First-principles data

## TiWSi4 in F222, Zr substituting for Ti, 1 in 6
AM05 results
electronic density of states near the Fermi level (within about 0.4 eV): 0.344 states/eV per atom

## HfMoCN in P3
GGA-PBE results
electronic density of states near the Fermi level (within about 0.4 eV): 0.306 states/eV per atom

## orthorhombic LaB4C2 in Amm2, Cl-on-C substitution, 1 in 8
GGA-PBEsol results
electronic density of states near the Fermi level (within about 0.4 eV): 0.129 states/eV per atom

## TaW3 in Fm-3m, neutral W vacancy (next to 4 Ta and 4 W), 32-atom cell
GGA-PBE results
electronic density of states near the Fermi level (within about 0.4 eV): 0.524 states/eV per atom

## trigonal ordered ZrS1.5Te0.5 in P3m1, neutral Zr vacancy (3-fold site), 24-atom cell
PBE+D3(BJ) results
remark: doubtful
electronic density of states near the Fermi level (within about 0.4 eV): 0.240 states/eV per atom

## MoSiC2 in P3m1, P substituting for C (site 6 of 6), 16.7% P
rSCAN results
electronic density of states near the Fermi level (within about 0.4 eV): 0.477 states/eV per atom

## monoclinic Si8C7Ge in Pm, B-on-C substitution (site 7 of 7), 7.14% B
LAK results
electronic density of states near the Fermi level (within about 0.4 eV): 0.023 states/eV per atom

## Ca2SnGe2 in P4/mbm
SCAN results
electronic density of states near the Fermi level (within about 0.4 eV): 0.373 states/eV per atom

## trigonal ordered Sn0.375Si0.625 in P3m1, Mg-on-Si substitution (site 3 of 5), 1 in 20
GGA-PBEsol results
electronic density of states near the Fermi level (within about 0.4 eV): 0.151 states/eV per atom

## orthorhombic SnLaLiP2 in Pmmm, neutral Sn vacancy, 30-atom cell
AM05 results
electronic density of states near the Fermi level (within about 0.4 eV): 0.316 states/eV per atom

## tetragonal diiron phosphide in P4/nmm
AM05 results
electronic density of states near the Fermi level (within about 0.4 eV): 0.997 states/eV per atom
spin polarisation near the Fermi level: -52.54 %
largest atomic spin magnetic moment: 1.758 Bohr magnetons
measured: Fe2P (P-62m): ordered moment = 0.92 μB (single crystal, for Fe, 77 K, polarized neutron diffraction at liquid-nitrogen temperature)

## trigonal TiHf2Se6 in P-3m1, Nb-on-Ti substitution, 1 in 4
r²SCAN+D3(BJ) results
electronic density of states near the Fermi level (within about 0.4 eV): 0.184 states/eV per atom